1. Ag2CuAl3 (Pm, #6): PET-OMat-S (machine-learned potential) arithmetic mean of the Voigt and Reuss shear moduli 27.16 GPa, Young's modulus (Voigt–Reuss–Hill average) 74.35 GPa, Poisson's ratio from the Hill-averaged bulk and shear moduli 0.369, polycrystalline longitudinal elastic wave velocity vl 4.554 km/s, shear sound speed (polycrystalline) 2.077 km/s, ΘD (elastic) 277.6 K
2. SrAg2Se2 (P-3m1, #164): PBEsol electron band mass 0.07 m_e
3. AuZnGe (F-43m): AM05 C44 23.46 GPa, Poisson's ratio from the Hill-averaged bulk and shear moduli 0.426, polycrystalline longitudinal elastic wave velocity vl 3.444 km/s, shear sound speed (polycrystalline) 1.238 km/s, ΘD (elastic) 158.4 K
4. ZrNbSe4 (I-4m2, #119): PBEsol ρλ figure of merit for basal-plane transport 21.19 10⁻¹⁶ Ω m², ρ0λ along c 41.62 10⁻¹⁶ Ω m², Poisson's ratio from the Hill-averaged bulk and shear moduli 0.208, polycrystalline longitudinal elastic wave velocity vl 4.481 km/s, shear sound speed (polycrystalline) 2.720 km/s, ΘD (elastic) 316.2 K
5. Mg2Mn5STe6 (R3m): PET-OMat-S (machine-learned potential) (remark: not the ground state) atomic volume 31.3 Å³/atom
6. K2HfCl2I4 (C2/m, #12), -2.4% uniaxial deformation along [001]: SevenNet-0 (machine-learned potential) atomic volume 39.5 Å³/atom
7. InGe (Fd-3m, #227): TPSS formation energy per atom 0.17 eV/atom
8. K2H6SiO6 (R-3, #148): PBEsol arithmetic mean of the Voigt and Reuss shear moduli 15.83 GPa, Young's modulus (Voigt–Reuss–Hill average) 42.13 GPa, C11 63.40 GPa, C12 20.80 GPa, C13 38.08 GPa
9. TaPt (Pmma, #51): EAM (force field) (remark: doubtful: it relaxed to a cell whose proportions differ from the given one's by over 8%; without LO-TO splitting) highest Γ-point phonon frequency 160 cm-1
10. HfNi5 (F-43m): SevenNet-0 (machine-learned potential) lowest optical-branch frequency at the BZ center (negative for an imaginary mode) 72.78 cm-1
11. ZrSnO4 (I-4m2, #119), +1.6% biaxial strain parallel to (001): HSE06 theoretical bandgap 4.77 eV
12. ordered BeSiP1.5Sb0.5 (C2, #5): N12 (remark: without LO-TO splitting) highest Γ-point phonon frequency 639 cm-1
13. Hg2As3Br (C2/c, #15): r²SCAN ρ_calc 7.481 g/cm^3, mean NN distance 2.600 angstrom, lattice parameter along the a axis 8.188 angstrom, lattice constant b 9.368 angstrom, c 8.262 angstrom, angle β between the conventional lattice vectors a and c 98.58 deg; vs measured: a = 8.091, b = 9.3, c = 8.108 Å (on the paper's own axes)
14. ordered Sn0.125Si0.375Ge0.5 (P3m1, #156): PET-OMat-S (machine-learned potential) atomic volume 23.8 Å³/atom
15. ordered Cd0.875Zn0.125Se (P3m1, #156): PET-MAD-S 1.6 (machine-learned potential) lowest optical-branch frequency at the BZ center (negative for an imaginary mode) 18.14 cm-1, orientation-averaged phonon thermal conductivity at 300 K 4.423 W m-1 K-1, lattice thermal conductivity κ⊥ (normal to c) at 300 K 4.507 W m-1 K-1, lattice thermal conductivity in the c direction at 300 K 4.256 W m-1 K-1, isotopically pure lattice thermal conductivity κ_pure at 300 K, averaged over x, y and z 4.493 W m-1 K-1
16. Zn3STeSe (Cc, #9): r2SCAN+D4 relative permittivity εr (electronic contribution, averaged over directions) 6.658, n∞ (orientational average) 2.580
17. W2Mo4RuAg (Pmmm, #47): optPBE-vdW atomic volume 16.0 Å³/atom
18. LiAuH2 (R-3m, #166), -3% uniaxial deformation along [0001]: optB88-vdW atomic volume 10.5 Å³/atom
19. AgMnSe2 (I-42d, #122): HSE06 (remark: not the ground state) density of states within about 0.2 eV of the Fermi energy 0.337 states/eV per atom, spin polarisation near the Fermi level -54.55 %, maximum site-projected spin moment 4.551 μB
20. ordered Hg0.4Zn0.6S0.4Te0.6 (R3m, #160), -1% biaxial strain parallel to (10-10): PBEsol lowest optical-branch frequency at the BZ center (negative for an imaginary mode) 17.87 cm-1
21. B3PAsSb (Imm2), at 6 GPa: r²SCAN lowest optical-branch frequency at the BZ center (negative for an imaginary mode) 144.9 cm-1, orientation-averaged phonon thermal conductivity at 300 K 225.8 W m-1 K-1, isotopically pure lattice thermal conductivity κ_pure at 300 K, averaged over x, y and z 277.3 W m-1 K-1
22. TiTa2Mo (P4/mmm, #123): PET-MAD-S 1.6 (machine-learned potential) C44 66.32 GPa, Poisson's ratio from the Hill-averaged bulk and shear moduli 0.324, polycrystalline longitudinal elastic wave velocity vl 4.262 km/s, shear sound speed (polycrystalline) 2.177 km/s, ΘD (elastic) 280.5 K
23. ordered Sc0.4In0.4Al0.2N (R3m, #160): r²SCAN electron band mass 0.64 m_e
24. anti-K2NiF4-type Ca4Bi2O, [100]–[001] shear strain: +3%: PBEsol (remark: doubtful) relative permittivity εr (electronic contribution, averaged over directions) 10.64, n∞ (orientational average) 3.261
25. MoVS3Te (P3m1, #156): LDA atomic volume 18.2 Å³/atom
26. InGa2BSb3P (Cm, #8), at the lattice parameters of InGa2BAs3P: r²SCAN lowest optical-branch frequency at the BZ center (negative for an imaginary mode) -50.76 cm-1
27. Cs4BeAs2 (R-3m): PBEsol atomic volume 41.2 Å³/atom
28. CoTe (P6_3/mmc, #194): LDA atomic volume 16.8 Å³/atom
29. Ni2AuAg (Fm-3m), on the lattice of Ni2AuSn: GAM total magnetic moment per atom 0.15 Bohr magnetons per atom
30. NaAgSe (P6_3/mmc, #194): LDA (remark: doubtful: it includes the strain energy of another functional's geometry) formation energy per atom -0.53 eV/atom
31. GaAl2P3 (P3m1, #156): WC theoretical bandgap 1.43 eV
32. ordered Ga0.2Al0.8P0.2As0.8 (Imm2, #44): PET-MAD-S 1.6 (machine-learned potential) bulk modulus K 69 GPa